First-principles data

M06-SX predicts that trigonal Sc2H2FBr3 [P3m1, no. 156] has a calculated lowest direct bandgap of 4.547 eV.
M06 gives rock-salt magnesium telluride a calculated lowest direct bandgap of 3.622 eV. Experiment gives MgTe (F-43m) a band gap of 3.6 eV.
BLYP predicts that scheelite-type calcium molybdate (at 2 GPa) has a calculated lowest direct bandgap of 3.446 eV. In the lab, CaMoO4 (I41/a) at ambient pressure shows a band gap of 3.87 eV (powder, optical band gap).
evGW0@r²SCAN gives zinc-blende CdSe [F-43m] (+2.4% biaxial strain in the (110) plane, other dimensions held) a calculated lowest direct bandgap of 1.438 eV. Experimentally, unstrained CdSe (sphalerite, F-43m) has a band gap of 1.7 eV (300 K, direct).